Computed values

DFT-HSE06 run on Ca3FeO4 (space group R-3m, No. 166) finished: ΔE_f = -2.61 eV per atom
r2SCAN+U+rVV10 fit to orders, mean field run on Rb2MnICl3 (space group I4mm, No. 107) finished: T_N^MF (total-energy mapping) = 94 K
DFT-HSE06 run on Al8C3N4 (space group R-3m, No. 166) finished: computed E_g = 0.00 eV
DFT-r2SCAN run on CuFe2O2F4 (space group P42/mnm, No. 136) finished: maximum local moment m_max = 3.84 μB, magnetic polarization J = 0.00 T, energy change from FM to the most stable non-FM ordering = -32 meV per magnetic atom
DFT-r2SCAN run on UZrTe8 (space group P4/mcc, No. 124) finished: volume = 34.5 Å³/atom
DFT-PBE run on TaNbC2 (space group R-3m, No. 166) finished: modulus of rigidity (G) = 213 GPa, E = 521 GPa
r2SCAN+rVV10 run on tripotassium nitride (K3N) (space group P4/mmm, No. 123) finished: computed E_g = 0.00 eV
r2SCAN+rVV10 run on CaBr2 (space group C2/c) finished: volume = 33.4 Å³/atom; vs measured: CaBr2 (Pnnm): volume = 32.74 Å³/atom (diffraction)
DFT-r2SCAN run on WMn2B4 (space group Immm, No. 71) finished: maximum local moment m_max = 2.16 μB, magnetic polarization J = 0.82 T, unsigned degree of spin polarisation at E_F = 29 %, energy change from FM to the most stable non-FM ordering = 19 meV per magnetic atom
DFT-r2SCAN run on CaGdTi2O6 (space group Pmn21, No. 31) finished: maximum local moment m_max = 6.83 μB, magnetic polarization J = 0.61 T, unsigned degree of spin polarisation at E_F = 93 %
r2SCAN+rVV10 run on Tl3Cu3Nb2S8 (space group C2, No. 5) finished: computed E_g = 1.78 eV
r2SCAN+rVV10 run on calcite-type vanadium(III) borate (space group R-3c, No. 167) finished: ΔE_f = -2.69 eV per atom
DFT-HSE06 run on ZrSe2S (space group P21/m) finished: computed smallest direct gap = 1.39 eV
DFT-r2SCAN run on K2NaAlAs2O6 (space group P-3m1) finished: net magnetization = 0.00 Bohr magnetons per atom
DFT-PBE run on FeSbF8 (space group Cmme, No. 67) finished: ΔE_f = -2.19 eV per atom
DFT-r2SCAN run on Cs2P4O11 (space group P1, No. 1) finished: ΔE_f = -2.33 eV per atom